DFT results

SrZnSb3 (space group P2_1/m, monoclinic)
functional: r2SCAN
V/N: 31.1 Å^3/atom

WIr3Si4 (space group P21/m)
functional: r2SCAN
V/N: 14.2 Å^3/atom

SrTaO3(SO4) (space group R-3m, rhombohedral)
functional: r2SCAN
V/N: 13.0 Å^3/atom

LaFe2Si2 (space group I4/mmm, tetragonal)
functional: r2SCAN
V/N: 17.1 Å^3/atom

ordered Hg0.6Cd0.4Te (space group P3_221, trigonal)
functional: r²SCAN+rVV10
V/N: 30.8 Å^3/atom

GeW2O7 (space group P-1, triclinic)
functional: r²SCAN+U+rVV10
V/N: 12.6 Å^3/atom

Ru3Pt3Ga (space group P6_3/m, hexagonal)
functional: r2SCAN
V/N: 14.3 Å^3/atom

ZnHfN (space group P4/nmm, tetragonal)
functional: r2SCAN
V/N: 13.4 Å^3/atom

AgCuPtS2 (space group I4/mmm)
functional: r²SCAN+rVV10
V/N: 17.5 Å^3/atom

Mg3O2(TeO3) (space group P-3m1)
functional: r²SCAN+rVV10
V/N: 13.1 Å^3/atom

Mg2Al2O5 (space group C2/m, monoclinic)
functional: r2SCAN
V/N: 9.4 Å^3/atom

Nb3Mn (space group Pm-3n)
functional: PBEsol
V/N: 16.0 Å^3/atom

PtInSi2 (space group P-1, triclinic)
functional: r2SCAN
V/N: 18.7 Å^3/atom

MgScTaO5 (space group P-1)
functional: r²SCAN+U
V/N: 11.6 Å^3/atom

Ba2RuO6 (space group Fm-3m)
functional: r2SCAN
V/N: 15.1 Å^3/atom

Zn2RhO4 (space group Imma, orthorhombic), spin polarization neglected
functional: r2SCAN
V/N: 10.8 Å^3/atom

LiAlO2 (space group Pmmn, orthorhombic)
functional: HSE06
V/N: 8.1 Å^3/atom
experiment: LiAlO2 (P41212): volume 10.52 Å³/atom (diffraction)

InC (space group P-3m1, trigonal)
functional: r²SCAN+rVV10
V/N: 23.3 Å^3/atom

RuB3 (space group P-3, trigonal), spin polarization neglected
functional: r2SCAN
V/N: 8.7 Å^3/atom

HP-Bi2O3 (space group P31c, trigonal)
functional: optB86b-vdW
V/N: 15.7 Å^3/atom
experiment: Bi2O3 (P-421c): volume 16.91 Å³/atom (diffraction)

U2TiC2 (space group I4/mmm, tetragonal)
functional: r2SCAN
V/N: 16.6 Å^3/atom

HfO2 (space group P2_1/m, monoclinic)
functional: r2SCAN
V/N: 11.6 Å^3/atom
experiment: HfO2 (P21/c): volume 11.53 Å³/atom (diffraction)

PtO(NO3)2 (space group I-4, tetragonal)
functional: r²SCAN+rVV10
V/N: 14.3 Å^3/atom

Tb2MgS4 (space group Pca2_1, orthorhombic)
functional: r2SCAN
V/N: 21.9 Å^3/atom